DFT results

In experiments on SrZn2Sb2 (P-3m1), a = 4.503, c = 7.721 Å (polycrystal). According to DFT-PBEsol, SrZn2Sb2 [P-3m1] has an a of 4.484 Å, a unit-cell edge length c of 7.609 Å, a crystal density of 5.789 g/cc and an average distance from each atom to its closest neighbor of 2.811 Å.
Experimentally, CoAl (Pm-3m) has a = 2.862 Å (CsCl type) and a density of 6.14 g/cm³ (B2, from lattice parameters). At the DFT-PBEsol level, B2 cobalt aluminide [Pm-3m, cubic] shows an a of 2.820 Å, a crystal density of 6.359 g/cc and an average distance from each atom to its closest neighbor of 2.442 Å.
Experimentally, unstrained TiAl3 (tetragonal, I4/mmm) has a = 3.849 Å. Experimentally, unstrained TiAl3 (I4/mmm) has a density of 3.35 g/cm³. According to DFT-PBEsol, D022 titanium trialuminide (uniaxially strained by +1% along [110]) has an a of 3.836 Å, a unit-cell edge length c of 8.529 Å, a crystal density of 3.409 g/cc, an average distance from each atom to its closest neighbor of 2.699 Å, a minimum first-shell distance around Al of 2.699 Å and a maximum first-shell bond length around aluminum of 2.868 Å.
Measurements on unstrained PbTiO3 (P4mm) find a density of 7.96 g/cm³. Measurements on unstrained PbTiO3 (tetragonal perovskite, P4mm) find a = 3.899, c = 4.153 Å. According to DFT-PBEsol, macedonite (lead titanate) ((001)-plane biaxial strain: -1.6%) has an a of 3.799 Å, a unit-cell edge length c of 4.500 Å, a crystal density of 7.747 g/cc, an average distance from each atom to its closest neighbor of 1.978 Å, a minimum first-shell distance around Ti of 1.751 Å and a maximum first-shell bond length around titanium of 1.957 Å.
Experiment gives unstrained BaO2 (C11, tetragonal, I4/mmm) a = 3.816, c = 6.851 Å. Experiment gives unstrained BaO2 (tetragonal, I4/mmm) a density of 5.43 g/cm³. According to DFT-PBEsol, tetragonal barium peroxide ((001)-plane biaxial strain: +2.4%) has an a of 3.864 Å, a crystal density of 5.644 g/cc, an average distance from each atom to its closest neighbor of 1.850 Å, a maximum first-shell bond length around barium of 2.830 Å and a strain along the (001) plane normal of -1.164 %.
Experiment gives BaSe (Fm-3m) a = 6.6 Å and a density of 5.02 g/cm³ (cubic, 298 K). According to DFT-PBEsol, rock salt barium selenide has an a of 6.558 Å, a crystal density of 5.094 g/cc, an average distance from each atom to its closest neighbor of 3.279 Å, a minimum first-shell distance around Ba of 3.279 Å and a maximum first-shell bond length around barium of 3.279 Å.
As measured, unstrained NaCoO2 (O3 three-layer trigonal, R-3m) has a = 2.889, c = 15.609 Å (single crystal, hexagonal setting, single-crystal diffraction). According to DFT-r2SCAN, O3-NaCoO2 [R-3m] (-0.5% biaxial strain in the (0001) plane) has an a of 2.870 Å, a unit-cell edge length c of 15.50 Å, a crystal density of 5.135 g/cc, an average distance from each atom to its closest neighbor of 2.022 Å, a minimum first-shell distance around O of 1.931 Å and a maximum first-shell bond length around oxygen of 1.931 Å.
In experiments on Ni3Sn (P63/mmc), a = 5.296 Å (hexagonal Ni3Sn, powder XRD). According to DFT-PBEsol, Ni3Sn [P63/mmc] has an a of 5.231 Å, a unit-cell edge length c of 4.193 Å, a crystal density of 9.853 g/cc and an average distance from each atom to its closest neighbor of 2.532 Å.